a learned potential, on a structure that the potential relaxed and DFT didn't run on MgTiTe2 [P-3m1] finished: MLIP-relaxed volume (no DFT relaxation) = 24.41 Å^3/atom, E_f (MLIP energy and geometry, not DFT-relaxed) = -0.805 eV per atom, machine-learned force field energy above the hull of competing phases (MLFF-optimised geometry, not optimised by DFT) = 126 meV/atom
a learned potential, on a structure that the potential relaxed and DFT didn't run on Na4FeO4 [No. 2] finished: MLIP-relaxed volume (no DFT relaxation) = 13.19 Å^3/atom, E_f (MLIP energy and geometry, not DFT-relaxed) = -1.641 eV per atom, machine-learned force field energy above the hull of competing phases (MLFF-optimised geometry, not optimised by DFT) = -30 meV/atom; vs experiment: volume = 13.48 Å³/atom (diffraction)
a learned potential, on a structure that the potential relaxed and DFT didn't run on SrFeSn2O6 [No. 193] finished: MLIP-relaxed volume (no DFT relaxation) = 14.61 Å^3/atom, E_f (MLIP energy and geometry, not DFT-relaxed) = -2.125 eV per atom, machine-learned force field energy above the hull of competing phases (MLFF-optimised geometry, not optimised by DFT) = 77 meV/atom
a learned potential, on a structure that the potential relaxed and DFT didn't run on BeNb2N4 [No. 227] finished: MLIP-relaxed volume (no DFT relaxation) = 10.82 Å^3/atom, E_f (MLIP energy and geometry, not DFT-relaxed) = -0.745 eV per atom, machine-learned force field energy above the hull of competing phases (MLFF-optimised geometry, not optimised by DFT) = 300 meV/atom